When Ni2PtMo in I4/mmm, #139 is calculated with HSE06 (remark: doubtful: it includes the strain energy of another functional's geometry), the formation energy from the elements is -0.04 eV per atom. When orthorhombic GaLaO3 in Pnma, #62 is calculated with HSE06 (remark: without LO-TO splitting), the top zone-centre optical mode is 710 cm^-1. When Ga4InP5 in Imm2, #44 is calculated with PBEsol (remark: doubtful), the me* is 0.10 m_0. We ran HSE06 on MgNaTeI in P3m1, #156 and found that its theoretical lowest direct bandgap is 3.408 eV. When PdPtLu2 in Fm-3m, #225 is calculated with PBEsol (remark: doubtful), the mean Fermi velocity ⟨vF⟩ is 7.352 10⁵ m/s. When Rh3Ag in Cmmm is calculated with PBEsol, the intrinsic resistivity at 300 K is 15.7 micro-ohm cm. When Al3NP2 in P3m1, #156 (at 5 GPa) is calculated with SCAN+rVV10, the average volume per atom is 16.0 A^3/atom. We ran WC on Ca3HfZr2N6 in C2/m (remark: doubtful: it includes the strain energy of another functional's geometry) and found that its CaHfN2–CaZrN2 mixing energy (R-3m endmembers as reference) is 0.593 meV/atom. We ran PBEsol on TiNa2TeO6 in R3, #146 (-0.8% biaxial strain in the (0001) plane) and found that its E_strain is 1.422 meV/atom and its avg. in-plane stress (+ = tension) is -2.299 GPa. When RhW4 in I4/m, #87 is calculated with rev-vdW-DF2, the frequency of the lowest Γ-point optical mode (negative values denote imaginary frequencies) is 108.1 cm^-1. We ran PBEsol on Mo2SiGe3 in Amm2, #38 and found that its formation energy from the elements is -0.32 eV per atom. When CdZnAgTi in P4mm, #99 is calculated with PBEsol, the electronic DOS in a window of about ±0.2 eV centered on the Fermi energy is 0.692 states/eV per atom, the mean Fermi velocity ⟨vF⟩ is 4.082 10⁵ m/s, the modulus of rigidity (Hill average) is 42.98 GPa, the Hill-averaged Young's modulus is 114.0 GPa, the elastic constant C11 is 160.4 GPa and the elastic constant C12 is 73.80 GPa. We ran HSE06 on VScO4 in Cmcm, #63 and found that its theoretical electronic band gap is 4.59 eV. When VScO4 (I41/amd) is measured, the optical gap is 3.49 eV (77 K, lowest band of the luminescence excitation spectrum). When CuGe2Bi3 in Imm2, #44 is calculated with PET-MAD-S 1.6 (machine-learned potential), the modulus of rigidity (Hill average) is 15.40 GPa, the Hill-averaged Young's modulus is 41.55 GPa, the Hill-averaged Poisson ratio is 0.349, the polycrystalline longitudinal sound velocity is 2.993 km/s, the S-wave velocity of the polycrystalline material is 1.441 km/s and the Debye temperature ΘD from the average sound velocity is 153.2 K. We ran r2SCAN+rVV10 on Y6AlGaCN in F-43m and found that its formation energy from the elements is -0.90 eV per atom. We ran PBEsol on TaNbW6 in Cmmm (remark: without LO-TO splitting) and found that its top zone-centre optical mode is 257 cm^-1. We ran vdW-DF2 on GaAlInAs2Sb in Cm, #8 and found that its formation energy from the elements is -0.28 eV per atom. We ran HSE06+BSE on GaAlBaB2O7 in R3, #146 and found that its binding energy Eb of the lowest-energy direct exciton is 1.355 eV, its optical gap (lowest bright exciton) is 4.803 eV and its index of refraction at 589 nm (excitons included) is 1.669. When Ti2VNi in P4/mmm is calculated with PET-OMat-S (machine-learned potential), the elastic constant C44 is 57.87 GPa and the Hill-averaged Poisson ratio is 0.401. We ran HSE06 on BiNiBaO6 in P312, #149 (on the lattice of BaPtBiO6) and found that its theoretical electronic band gap is 0.00 eV. When InSr2O3Cl in P4/nmm, #129 is calculated with PBEsol, the harmonic average of the effective mass of holes over crystal directions is 0.849 m_0. When FeAuF6 in R-3 (+1.6% biaxial strain in the (10-10) plane, other dimensions held) is calculated with MACE-MPA-0 (machine-learned potential), the frequency of the lowest Γ-point optical mode (negative values denote imaginary frequencies) is 57.10 cm^-1. When Sc4TiN4 in I4/m is calculated with PBEsol, the elastic constant C33 is 359.5 GPa, the elastic constant C44 is 119.5 GPa, the Hill-averaged Poisson ratio is 0.210, the polycrystalline longitudinal sound velocity is 8.977 km/s, the S-wave velocity of the polycrystalline material is 5.436 km/s and the Debye temperature ΘD from the average sound velocity is 780.7 K. We ran BLYP on MgBa2Se2Cl2 in I4/mmm, #139 and found that its me* is 0.50 m_0.